As2Ga2InSb (space group I-4m2), [110], [001] shear strain component = +3.6% / PET-OMat-S (machine-learned potential) / E_strained − E_unstrained 4.136 meV per atom / σ_shear 1.337 GPa
NbWO4 (space group Cmmm), +1.2% biaxial strain in the (001) plane / PBE / average volume per atom 11.8 Å3/atom
Re2TaTi (space group Pmmm) / PET-OMAD-S (machine-learned potential) (remark: without LO-TO splitting) / ω_max(Γ) 315 cm⁻¹
ordered PbGe0.5Si2.5 (space group Cm) / PBE / ρ 5.132 g/cm³ / nearest-neighbor distance averaged over all atoms 2.490 Å / cell parameter a 8.233 Å / cell parameter along the b axis 8.359 Å / unit-cell edge length c 5.900 Å / lattice angle β of the conventional cell 90.62 °
Al2CNTi4 (space group P-3m1), at 2.5 GPa / PBEsol / D(EF) 0.488 states/eV per atom
Ag10KY (space group P6/mmm) / PBEsol / ρ 8.266 g/cm³ / nearest-neighbor distance averaged over all atoms 2.844 Å / cell parameter a 5.527 Å / unit-cell edge length c 9.163 Å / average distance from the Ag site to its first coordination shell 2.782 Å
AlGaIn2Sb4 (space group Pmm2), uniaxial strain ∥ [010]: -1.5% / PBEsol / calculated E_gap 0.00 eV
FeO4Ti (space group C222), uniaxial strain ∥ [110]: +0.75% / PBEsol / cell parameter a 5.204 Å / cell parameter along the b axis 9.464 Å / unit-cell edge length c 5.256 Å / ρ 4.303 g/cm³ / nearest-neighbor distance averaged over all atoms 1.885 Å / shortest Ti–neighbor distance in the first coordination shell 1.912 Å
Zr2CrCN2 (space group P-3m1) / PBE / E_form -1.03 eV/atom
ordered Hf0.5Ti0.5C (space group Cm) / PET-OMAD-S (machine-learned potential) (remark: without LO-TO splitting) / ω_max(Γ) 700 cm⁻¹
Co2PtNi (space group P4/mmm) / EAM (force field) / lowest zone-center optical phonon frequency (negative if imaginary) 150.5 cm⁻¹
GeSi5 (space group Imm2) / HSE06@PBE / calculated minimum direct band gap 1.649 eV
CuAu-ordered GaAlN2 (space group P-4m2) / PET-OMat-S (machine-learned potential) / E_form -0.98 eV/atom
CdIn4MgO8 (space group F-43m), constrained to the MgCdGa4O8 lattice / PBEsol+D3 / me* 0.25 m₀
ordered Mg0.5Zn0.5Cl2 (space group P-4m2) / rev-vdW-DF2 / elastic constant C33 17.44 GPa / elastic constant C44 9.84 GPa / VRH Poisson's ratio 0.290
HfNbO8W2 (space group P2/m) / PBEsol / average volume per atom 11.6 Å3/atom
GaInO3 (space group R3c) / LDA / average volume per atom 10.8 Å3/atom [expt.: GaInO3 (P63/mmc): volume 11.42 Å³/atom (diffraction)]
WMoO5 (space group Amm2) / r2SCAN / maximum first-shell bond length around oxygen 2.438 Å
CoHf2Pt3Si4 (space group P-4m2) / LDA / density of states within about 0.2 eV of the Fermi energy 0.634 states/eV per atom / spin polarization P close to the Fermi level 2.00 % / largest on-site spin moment 0.222 μB
Ge2MgO6Zn (space group R3), constrained to the MgZnSn2O6 lattice / r2SCAN / Debye temperature (elastic) 398.2 K
AuCs2CuO2 (space group C2/m) / AM05 / calculated minimum direct band gap 1.391 eV
GeSi11 (space group Cm), -2.4% (001) biaxial strain / Tersoff (force field) / average volume per atom 19.6 Å3/atom
beta-ClCu, -1.5% (0001) biaxial strain / GFN1-xTB (tight binding) / average volume per atom 20.6 Å3/atom [expt.: unstrained ClCu (P63mc): volume 21.25 Å³/atom (diffraction)]
WAl5 (space group P6322) / r2SCAN (remark: doubtful: it includes the strain energy of another functional's geometry) / E_form -0.18 eV/atom